* Sb2S7 (P-1), -3% biaxial strain in the (001) plane: r2SCAN+D3(BJ) a 6.437 Å, b lattice parameter 6.453 Å, c-axis lattice parameter 11.06 Å, ρ 3.427 g cm⁻³, ⟨dNN⟩ 2.252 Å, shortest Sb–neighbor distance in the first coordination shell 2.356 Å
* K2I3Br (C2/m): GGA-PBEsol a 9.491 Å, b lattice parameter 5.180 Å, c-axis lattice parameter 12.77 Å, ρ 3.023 g cm⁻³, ⟨dNN⟩ 3.108 Å, angle between the a and c axes of the conventional cell 109.5 deg
* KH3Cu2S2O10 (C2/m): r2SCAN meta-GGA a 8.952 Å, b lattice parameter 6.244 Å, c-axis lattice parameter 7.644 Å, ρ 3.469 g cm⁻³, ⟨dNN⟩ 1.473 Å, angle between the a and c axes of the conventional cell 118.2 deg; vs measured: a = 8.955, b = 6.265, c = 7.628 Å (diffraction, on the paper's own axes)
* Cs4MgCdSn2 (C2/m), C2/m order with 100% unlike pairs: r2SCAN meta-GGA a 9.021 Å, b lattice parameter 12.12 Å, c-axis lattice parameter 6.910 Å, ρ 3.982 g cm⁻³, ⟨dNN⟩ 3.422 Å
* Mo2Re2S7Se (#156): r2SCAN+D3(BJ) a 3.215 Å, c-axis lattice parameter 24.38 Å, ρ 6.605 g cm⁻³, ⟨dNN⟩ 2.403 Å, shortest Re–neighbor distance in the first coordination shell 2.376 Å, longest Re–neighbour distance in the first coordination sphere 2.388 Å
* MnRh2WO8 (#65), under biaxial strain of -2.4% in the (100) plane: r2SCAN meta-GGA a 6.507 Å, b lattice parameter 6.307 Å, c-axis lattice parameter 5.920 Å, ρ 7.826 g cm⁻³, ⟨dNN⟩ 1.921 Å, shortest W–neighbor distance in the first coordination shell 1.910 Å
* Ga5Al3Se5S3 (#156), under uniaxial strain of -0.75% in the [1-100] direction: HSE06+D3 a 3.664 Å, c-axis lattice parameter 32.70 Å, ρ 4.002 g cm⁻³, ⟨dNN⟩ 2.395 Å, shortest Ga–neighbor distance in the first coordination shell 2.349 Å, longest Ga–neighbour distance in the first coordination sphere 2.496 Å
* C10H4Br2N4S4 (P21/c), at 1 GPa: r2SCAN+D3(BJ) a 11.03 Å, b lattice parameter 6.117 Å, c-axis lattice parameter 10.56 Å, ρ 2.314 g cm⁻³, ⟨dNN⟩ 1.347 Å, shortest H–neighbor distance in the first coordination shell 1.078 Å; vs measured: C10H4Br2N4S4 (P21/c): a = 11.234, b = 6.05, c = 11.38 Å (single crystal, 296 K, single-crystal X-ray diffraction, on the paper's own axes)
* chrome carbide (Cr3C2) (#127): r2SCAN meta-GGA a 5.208 Å, c-axis lattice parameter 3.097 Å, ρ 7.117 g cm⁻³, ⟨dNN⟩ 1.939 Å, shortest Cr–neighbor distance in the first coordination shell 2.114 Å, longest Cr–neighbour distance in the first coordination sphere 2.202 Å; vs measured: Cr3C2 (orthorhombic, Pnma): density = 6.68 g/cm³ (X-ray density)
* Ba3Zn2Sn4 (C2/m), +2% biaxial strain in the (001) plane: r2SCAN meta-GGA a 13.38 Å, b lattice parameter 4.815 Å, c-axis lattice parameter 9.516 Å, ρ 5.542 g cm⁻³, ⟨dNN⟩ 2.981 Å, shortest Sn–neighbor distance in the first coordination shell 2.657 Å
* rock-salt VN (Fm-3m), at 16 GPa: r2SCAN meta-GGA a 4.047 Å, ρ 6.509 g cm⁻³, ⟨dNN⟩ 2.023 Å, shortest N–neighbor distance in the first coordination shell 2.023 Å, longest N–neighbour distance in the first coordination sphere 2.023 Å, relative change in volume ΔV/V0 -4.267 %; vs measured: VN (Fm-3m) at ambient pressure: density = 6.1 g/cm³ (given as specific gravity); VN (fcc, Fm-3m) at ambient pressure: a = 4.129 Å
* Pt3Ag7 (#12), under biaxial strain of -0.75% in the (001) plane: r2SCAN meta-GGA a 14.44 Å, b lattice parameter 4.028 Å, c-axis lattice parameter 5.751 Å, ρ 13.55 g cm⁻³, ⟨dNN⟩ 2.824 Å, shortest Pt–neighbor distance in the first coordination shell 2.793 Å